{"compound": "Zr3TiN4", "space_group": "Imma", "method": "DFT (LDA)", "remark": "doubtful: it includes the strain energy of another functional's geometry", "ΔE_f [eV per atom]": -2.1}
{"compound": "AlLa2O6Sc", "space_group": "I4/m", "system": "+1.6% biaxial strain in the (001) plane, other dimensions held", "method": "DFT-r2SCAN", "CBM effective mass [m_e]": 0.71}
{"compound": "Co2Mg11", "space_group": "I-43m", "method": "DFT-PBEsol", "ΔE_f [eV per atom]": 0.1}
{"compound": "Bi2InSbTe6", "system": "atomically thin sheet", "method": "DFT-PBEsol", "CBM effective mass [m_e]": 0.32}
{"compound": "ordered Ta0.5Nb0.5P", "space_group": "Imm2", "system": "+3% biaxial strain in the (001) plane, other dimensions held", "method": "rev-vdW-DF2", "remark": "without LO-TO splitting", "highest Γ-point phonon frequency [cm^-1]": 374}
{"compound": "Cu3In2Li", "space_group": "P6_3/mmc", "method": "DFT-r2SCAN", "remark": "doubtful: it includes the strain energy of another functional's geometry", "ΔE_f [eV per atom]": 0.1}
{"compound": "Ti2NbMoS8", "space_group": "C2/m", "system": "-0.5% biaxial strain in the (100) plane", "method": "CHGNet 0.3.0 (machine-learned potential)", "volume [A^3/atom]": 19}
{"compound": "KNaMgF4", "space_group": "I4mm", "method": "PBE+rVV10L", "theoretical band gap [eV]": 6.1}
{"compound": "nickelous oxide (NiO)", "space_group": "R-3m", "system": "-2.4% uniaxial strain along [0001]", "method": "MACE-MPA-0 (machine-learned potential)", "volume [A^3/atom]": 9, "observed": "unstrained NiO (Fm-3m): volume = 9.11 Å³/atom (diffraction)"}
{"compound": "ordered In0.5Al0.5Bi", "space_group": "P3m1", "method": "DFT-PBEsol", "volume [A^3/atom]": 35}
{"compound": "S4SnTi", "space_group": "P-3m1", "system": "+2.4% biaxial strain in the (0001) plane", "method": "PET-MAD-S 1.6+D3(BJ) (machine-learned potential)", "lowest q = 0 optical phonon frequency ν_opt (minus sign if imaginary) [cm^-1]": 32.83}
{"compound": "Cd3S2Se3TeZn3", "space_group": "P31m", "method": "DFT-PBE", "incompressibility [GPa]": 50}
{"compound": "ordered Al2Mg0.5Zn0.5O4", "space_group": "F-43m", "system": "+1% biaxial strain in the (111) plane", "method": "DFT-PBE", "volume [A^3/atom]": 10}
{"compound": "NiRu", "space_group": "P4/mmm", "system": "+4.5% shear strain between [001] and [100]", "method": "DFT-r2SCAN", "mean density of states in a window of roughly ±0.2 eV centred on E_F [states/eV per atom]": 1.223, "Fermi-surface average of v_F [10⁵ m/s]": 4.070, "elastic strain energy [meV per atom]": 14.45, "shearing stress (τ) [GPa]": 8.549}
{"compound": "ordered Ga0.125Al0.875P", "space_group": "Pm", "system": "-2% uniaxial strain along [010]", "method": "DFT-PBEsol", "CBM effective mass [m_e]": 0.32}
{"compound": "ordered W0.5Mo0.5GeSi", "space_group": "Cm", "system": "-1.2% biaxial strain in the (010) plane", "method": "DFT-r2SCAN", "volume [A^3/atom]": 14}
{"compound": "Ag3ClS", "space_group": "R3", "method": "vdW-DF-cx", "remark": "without LO-TO splitting", "highest Γ-point phonon frequency [cm^-1]": 287}
{"compound": "Ru2Sc", "space_group": "P6_3/mmc", "system": "+0.75% biaxial strain in the (10-10) plane", "method": "DFT-PBEsol", "mean density of states in a window of roughly ±0.4 eV centred on E_F [states/eV per atom]": 1.017, "elastic strain energy [meV per atom]": 1.150, "⟨σ_∥⟩ (tension positive) [GPa]": 1.779}
{"compound": "ordered HgSe0.8Te0.2", "space_group": "I-4m2", "system": "-1% uniaxial strain along [001]", "method": "DFT (LDA)", "volume [A^3/atom]": 29}
{"compound": "ordered HgS0.5Te0.5", "space_group": "P4/mmm", "system": "on the lattice of Eu2STe", "method": "DFT-HSE06", "theoretical band gap [eV]": 0.0}
{"compound": "ordered Cd0.5Zn0.5WO4", "space_group": "P2", "system": "+1.2% uniaxial strain along [100]", "method": "DFT-PBE", "elastic strain energy [meV per atom]": 0.660, "axial stress under uniaxial loading (tensile positive) [GPa]": 1.443}
{"compound": "Ru4Rh2CoNiAl8", "space_group": "Cmmm", "method": "DFT-PBEsol", "mean density of states in a window of roughly ±0.4 eV centred on E_F [states/eV per atom]": 0.436}
{"compound": "Cd2Te3Zn", "space_group": "P3m1", "method": "HSE06@PBE", "theoretical band gap [eV]": 1.3}
{"compound": "Cs2F9Fe2Rb", "space_group": "P6_3/mmc", "method": "PBE+U", "lattice parameter along the a axis [Å]": 6.325, "lattice parameter c [Å]": 15.33}
{"compound": "SnSi4C2Ge3", "space_group": "Cm", "system": "-2% biaxial strain in the (001) plane", "method": "MACE-MPA-0 (machine-learned potential)", "elastic strain energy [meV per atom]": 5.521, "⟨σ_∥⟩ (tension positive) [GPa]": -2.526}
{"compound": "CoLi3Ni4O8", "space_group": "C2/m", "method": "PBE+U", "lattice parameter along the a axis [Å]": 10.12, "b [Å]": 5.804, "lattice parameter c [Å]": 5.805, "cell angle beta (conventional cell) [degrees]": 125.0}
{"compound": "BiCu2InO4", "space_group": "P2/m", "method": "DFT-PBE", "shear modulus (VRH average) [GPa]": 27.68, "Young's modulus (Voigt–Reuss–Hill average) [GPa]": 76.38, "Poisson's ratio ν_H in the Hill approximation": 0.380, "longitudinal acoustic velocity (polycrystalline average) [km/s]": 4.616, "polycrystalline shear wave velocity [km/s]": 2.032}
{"compound": "C2In2Mn3Re3", "space_group": "P4mm", "method": "SevenNet-l3i5 (machine-learned potential)", "remark": "not the ground state", "volume [A^3/atom]": 14}
{"compound": "AlGa2NP2", "space_group": "P3m1", "system": "-1% biaxial strain in the (11-20) plane", "method": "MACE-MPA-0+D3(BJ) (machine-learned potential)", "volume [A^3/atom]": 17}
{"compound": "Al5BiSb4", "space_group": "R3m", "method": "PET-OMat-S+D3(BJ) (machine-learned potential)", "remark": "without LO-TO splitting", "highest Γ-point phonon frequency [cm^-1]": 328}
{"compound": "TaTe4W", "space_group": "P-6m2", "method": "DFT-PBE", "mean density of states in a window of roughly ±0.2 eV centred on E_F [states/eV per atom]": 0.500}
{"compound": "Fe2Ge2Pr", "space_group": "I4/mmm", "system": "+1.12% shear strain between [100] and [001]", "method": "DFT-PBEsol", "avg. NN distance r_NN [Å]": 2.472, "minimum first-shell distance around Fe [Å]": 2.308, "maximum distance from Fe to its first-shell neighbors [Å]": 2.315}